Calculated properties

## MnPo7O16 in C2
HSE results
computed E_gap: 2.44 eV

## AZTS in Pm, #6
HSE results
computed E_gap: 0.96 eV

## Ba₂Te₇O₁₆ in C2, #5
PBE0 results
computed E_gap: 4.71 eV

## CuCrS2 in R-3m
HSE results
computed E_gap: 1.97 eV
experimental value: CuCrS2 (R3m): band gap = 0.83 eV (nanostructure, UV-vis-NIR absorption)

## RbLaIn₄I₈ in I-4, #82
DD-RSH-CAM with spin-orbit coupling results
computed E_gap: 3.16 eV

## BeCo2O4 in Fd-3m
HSEsol results
computed E_gap: 4.01 eV

## CaCoGa2Al4 in P4/mmm
r²SCAN results
computed E_gap: 0.00 eV

## KNaCu6S4 in P-3m1
HSE results
computed E_gap: 1.99 eV

## Y₃InC₂ in Pmmn, #59
r²SCAN results
computed E_gap: 0.00 eV

## KAuS in Cmcm, #63
GW (G0W0@r2SCAN) results
computed E_gap: 3.71 eV

## La₂InO₂ in I4/mmm, #139
r²SCAN results
computed E_gap: 0.19 eV

## B₂CS in I-42d, #122
HSE results
computed E_gap: 2.22 eV

## AlAsS in P213
HSE results
computed E_gap: 1.97 eV

## KCdInSe₃ in Cc, #9
HSE results
computed E_gap: 2.29 eV

## Hf2TiO6 in P42/mnm
HSE results
computed E_gap: 4.31 eV

## SrY₄Ge₃Si₂O₁₇ in P2₁/m, #11
HSE results
computed E_gap: 5.60 eV

## CoNiBe₂ in P4/mmm, #123
r²SCAN results
computed E_gap: 0.00 eV

## HfTa₈Pt₈AuAl₉ in P31m, #157
HSE results
computed E_gap: 1.29 eV

## LiBa₂Bi in Fm-3m, #225
r2SCANh results
computed E_gap: 0.00 eV

## LiAlSi₂N₄ in Pc, #7
HSE results
computed E_gap: 5.99 eV

## Be₂InGa₃Sn₂As₈ in P-4, #81
HSE results
computed E_gap: 1.34 eV

## ZnAl₂As₂Te in Pmn2₁, #31
r²SCAN results
computed E_gap: 1.64 eV

## Mg₃₀CdZnO₃₂ in P4/mmm, #123
HSE results
computed E_gap: 5.73 eV

## AgGaGeSiP₄ in I-4, #82
HSE results
computed E_gap: 1.24 eV

## silver monoiodide in Fm-3m, #225
HSE results
computed E_gap: 1.74 eV
experimental value: AgI (P63mc): band gap = 2.8 eV

## LiLaGaNbN₄ in P3₁, #144
HSE results
computed E_gap: 3.49 eV

## SrScCrO₄ in Pnma, #62
r²SCAN results
computed E_gap: 2.16 eV

## TiGeO4 in Pmmm
HSE results
computed E_gap: 3.11 eV

## CaY₂Au₆ in I4/mmm, #139
r²SCAN results
computed E_gap: 0.00 eV

## Zn₂BeTe₃ in Cmc2₁, #36
HSE results
computed E_gap: 2.62 eV

## TiZnAl₆ in P4/mmm, #123
r²SCAN results
computed E_gap: 0.00 eV

## Cd3Ge2Te3Se2 in R3m
r2SCAN+rVV10 results
computed E_gap: 1.03 eV